Simulation summary

At the PET-OMAD-S (machine-learned potential) level, AgTaO3 in C2/m (+1.6% biaxial strain in the (010) plane) shows a volume of 15 Å³/atom. Experimentally, unstrained AgTaO3 (R3c) has a volume of 12.10 Å³/atom (diffraction). At the PET-OMat-S (machine-learned potential) level, LaRhNi in Imma shows a volume of 18 Å³/atom. At the HSE level, MgHfIrAl in F-43m shows a volume of 16 Å³/atom. At the GGA-PBEsol level, AlBAsSb in R3m (at p = 2 GPa) shows a volume of 19 Å³/atom.